Computed values

rhombohedral MnCr2GeS6 (R3), Sb substitutional on S (site 2 of 2), 1/18 substitution; r2SCAN (remark: doubtful: this method may have relaxed the cell to another structure than the given one); electronic density of states near the Fermi level (within about 0.4 eV): 0.226 states/eV per atom; spin polarization P close to the Fermi level: 18.46 %; M_tot per cell: 30.01 μB
Ca2PtNiN (P4/mmm); HSE06; electronic density of states near the Fermi level (within about 0.4 eV): 0.290 states/eV per atom
monoclinic Nb2Mo2C3 (C2/m), Ti substitutional on Nb, 1/8 substitution; HSE06; electronic density of states near the Fermi level (within about 0.4 eV): 0.312 states/eV per atom
D03 Fe3Ga; HSE06 (remark: doubtful: the average over energy may be far from the value at the Fermi level itself, and can even change the other way); electronic density of states near the Fermi level (within about 0.4 eV): 0.425 states/eV per atom; spin polarization P close to the Fermi level: -48.77 %
monoclinic YIr3 (C2/m), neutral interstitial H, 36 atoms/cell; vdW-DF-cx; electronic density of states near the Fermi level (within about 0.4 eV): 0.866 states/eV per atom
orthorhombic LiCa5Zn5Sn (Imm2); AM05; electronic density of states near the Fermi level (within about 0.4 eV): 0.532 states/eV per atom
monoclinic Au2GaTe3 (Cc); TASK; electronic density of states near the Fermi level (within about 0.4 eV): 0.361 states/eV per atom
rhombohedral LaYPS (R3m), neutral interstitial Y, 52 atoms/cell; HSEsol; electronic density of states near the Fermi level (within about 0.4 eV): 0.321 states/eV per atom
orthorhombic ordered Sr0.5Ca0.5Ag (Pmma), neutral interstitial Sr, 32 atoms/cell; SG4; electronic density of states near the Fermi level (within about 0.4 eV): 0.593 states/eV per atom
monoclinic Mo9NiSi6 (C2), neutral vacant Mo site (15-fold site), 32 atoms/cell; r2SCAN+rVV10; electronic density of states near the Fermi level (within about 0.4 eV): 0.594 states/eV per atom
tetragonal HfNi4P2 (P42/mnm); r2SCAN; electronic density of states near the Fermi level (within about 0.4 eV): 0.646 states/eV per atom
monoclinic W2Nb2VCr3C6 (Pm); HSEsol; electronic density of states near the Fermi level (within about 0.4 eV): 0.453 states/eV per atom
trigonal Ag5Cu (P-3m1), Mn substitutional on Cu, 1/4 substitution; r2SCAN; electronic density of states near the Fermi level (within about 0.4 eV): 0.284 states/eV per atom; spin polarization P close to the Fermi level: -13.23 %; M_tot per cell: 4.509 μB; largest atomic spin magnetic moment: 4.420 μB
orthorhombic MnVSb2O8 (Cmmm); r2SCAN; electronic density of states near the Fermi level (within about 0.4 eV): 0.241 states/eV per atom; spin polarization P close to the Fermi level: 99.08 %; largest atomic spin magnetic moment: 3.844 μB
tetragonal La6SnBi (P4/mmm), neutral Sn on the Bi site, 32 atoms/cell; r2SCAN; electronic density of states near the Fermi level (within about 0.4 eV): 1.183 states/eV per atom
tetragonal Hf5Cu3 (P4/mmm), neutral vacant Cu site (13-fold site), 32 atoms/cell; PBEsol; electronic density of states near the Fermi level (within about 0.4 eV): 0.773 states/eV per atom
tetragonal YMn2Si2 (I4/mmm); r2SCAN; electronic density of states near the Fermi level (within about 0.4 eV): 0.533 states/eV per atom; spin polarization P close to the Fermi level: -25.58 %; largest atomic spin magnetic moment: 2.435 μB [experimental value: ordered moment 2.4 μB (for Mn, 80 K, neutron powder diffraction)]
orthorhombic Sc5Co2Au (Fmmm), neutral Au on the Sc site (site 3 of 3), 32 atoms/cell; PBEsol; electronic density of states near the Fermi level (within about 0.4 eV): 0.966 states/eV per atom
Sc6SeS5 (C2/m), O substituting for S (site 2 of 3), 1 in 20; r2SCAN+D3(BJ); electronic density of states near the Fermi level (within about 0.4 eV): 0.510 states/eV per atom
cubic MoCr4Pt (F-43m); MS1; electronic density of states near the Fermi level (within about 0.4 eV): 0.914 states/eV per atom
hexagonal Zr5Ge3 (P63/mcm), Ta substitutional on Zr (15-fold site), x_Ta = 5%; r2SCAN+SOC; electronic density of states near the Fermi level (within about 0.4 eV): 0.530 states/eV per atom
Mo3ReS7Te (Pm), neutral Mo vacancy (next to 4 S and 2 Te), 24-atom cell; LDA; electronic density of states near the Fermi level (within about 0.4 eV): 0.545 states/eV per atom; M_tot per cell: 0.000 μB; largest atomic spin magnetic moment: 0.002 μB
AlTaC2 (P3m1), Ge substituting for Al, 1 in 9; HSE06; electronic density of states near the Fermi level (within about 0.4 eV): 0.119 states/eV per atom
B2 MnPd, Li substitutional on Pd, 1/16 substitution; PBEsol; electronic density of states near the Fermi level (within about 0.4 eV): 0.650 states/eV per atom; M_tot per cell: 0.000 μB; largest atomic spin magnetic moment: 3.851 μB
beta1-Cu3Al (Fm-3m), Bi substituting for Al, 25% Bi; HSE12 (remark: doubtful); electronic density of states near the Fermi level (within about 0.4 eV): 0.244 states/eV per atom
tetragonal TiPt6Zn (P4/mmm); AM05; electronic density of states near the Fermi level (within about 0.4 eV): 0.589 states/eV per atom
rhombohedral AgCu3 (R-3m), Li substitutional on Ag, x_Li = 25%; LDA; electronic density of states near the Fermi level (within about 0.4 eV): 0.294 states/eV per atom
MgSc6Cu5 (Cmmm), neutral Sc-on-Cu antisite (site 3 of 3), 36-atom cell; r2SCAN+D3(BJ); electronic density of states near the Fermi level (within about 0.4 eV): 0.811 states/eV per atom
hexagonal ruthenium monoboride (P-6m2), Pt substitutional on Ru, 1/18 substitution; PBEsol; electronic density of states near the Fermi level (within about 0.4 eV): 0.304 states/eV per atom
orthorhombic VWCo2Ge2 (Pmn21); PBEsol; electronic density of states near the Fermi level (within about 0.4 eV): 0.823 states/eV per atom; enthalpy of mixing ΔH_mix from the Pnma end members VCoGe and WCoGe: -5.711 meV per atom
Pd2AuZn (P4/mmm); PBEsol; electronic density of states near the Fermi level (within about 0.4 eV): 0.297 states/eV per atom
hexagonal iridium monoboride (P63/mmc); PBEsol; electronic density of states near the Fermi level (within about 0.4 eV): 0.147 states/eV per atom